- HfTiS6 (Pm, no. 6): a calculation of effective masses (r2SCAN on HSE06+D3's structure, without spin-orbit coupling) electron mass in the lightest direction 0.39 mₑ, electron mass in the heaviest direction 7.99 mₑ, density-of-states mass of the electrons 1.51 mₑ, electrons' distance to the next band at their edge 0.80 eV, electrons' least distance to the next band, among the states near their edge 0.65 eV, mean hole mass 0.82 mₑ
- CsMn4F12 (R3, no. 146): DFT (PBE) density 3.21 g/cm³, cohesive energy 4.31 eV/atom
- PdCl2 (P-3m1): DFT (PBE) density 3.39 g/cm³, energy above competing phases -545 meV/atom, cohesive energy 2.73 eV/atom; vs experiment: PdCl2 (phase not stated): density = 4.08 g/cm³ (291 K), cohesive energy = 2.83 eV per atom (heats of formation)
- KCrSe2 (I-42d): r2SCAN meta-GGA volume 28 Å³/atom
- Ta2TeSe3 (Pm, no. 6): r2SCAN+rVV10 volume 24 Å³/atom
- RbLaW2O8 (P4/nnc, no. 126): HSE06 hybrid DFT calculated least direct gap 6.16 eV, density 5.92 g/cm³, energy above competing phases -25 meV/atom
- RhSn4 (R-3m, no. 166): r2SCAN meta-GGA volume 24 Å³/atom
- LiBF4 (P3121, no. 152): DFT (PBE) volume 14 Å³/atom; vs experiment: volume = 12.67 Å³/atom (200 K, diffraction)
- BaBeSi2Te6 (P1): r2SCAN meta-GGA electronic permittivity by r2SCAN 8.29
- NaVCl3 (Pnma, no. 62): r2SCAN+rVV10 lead of parallel spins over the best other order -2 meV per magnetic atom
- Fe3Pt (Pm-3n, no. 223), transition: Curie: PBE force theorem, mean field mean-field Curie temperature by the force theorem 1753 K
- Ag2GeS3 (Cc): a fit to the RPA's screening (on r2SCAN's bands) inverse range of the screening 1.27 Å⁻¹
- Gd2Ni2Sn (Immm, no. 71): r2SCAN meta-GGA formation energy -0.5 eV/atom
- tetragonal LaVO4 (I41/amd, no. 141): PBEsol, Reuss's bound at 300 K Reuss bulk modulus at 300 K by PBEsol 108 GPa; vs experiment: LaVO4 (I41/amd): bulk modulus = 93 GPa (nanostructure, high-pressure XRD)
- LaCe2I2Br5 (I4/mmm, no. 139): r2SCAN+U density 5.29 g/cm³, energy above competing phases 25 meV/atom, states at Fermi level 0.70 per eV per atom
- LiBO2 (Pna21, no. 33): G₀W₀@r2SCAN calculated excess of the least direct gap over the band gap by G0W0, before the exciton 0.40 eV
- CsAs2F7 (C2/m, no. 12): r2SCAN meta-GGA volume 18 Å³/atom
- VCl3 (R-3c, no. 167): r2SCAN+rVV10 density 3.15 g/cm³, cohesive energy 3.85 eV/atom, states at Fermi level 0.094 per eV per atom; vs experiment: VCl3 (R-3): density = 2.82 g/cm³ (293 K, pyknometry), cohesive energy = 3.76 eV per atom (heats of formation)
- Li2BaAs2 (P4/mmm): HSEsol formation energy -0.9 eV/atom
- CsTaS3 (P63mc, no. 186): DFT (PBE) volume 30 Å³/atom
- Pt5HgAs (P4/mmm, no. 123): r2SCAN meta-GGA net magnetic moment 0.0 μB/atom
- LaCo2As2 (I4/mmm): r2SCAN meta-GGA largest atomic moment 1.03 μB, magnetisation 0.27 T, size of the spin polarisation at Fermi level 4 %, lead of parallel spins over the best other order 5.2 meV per magnetic atom; vs experiment: saturation moment per atom = 0.2 μB (single crystal, 2 K, magnetization against field)
- Ac2O2Se (P-3m1, no. 164): r2SCAN meta-GGA volume 23 Å³/atom
- CdSbO3 (R3, no. 146): r2SCAN+D4 volume 13 Å³/atom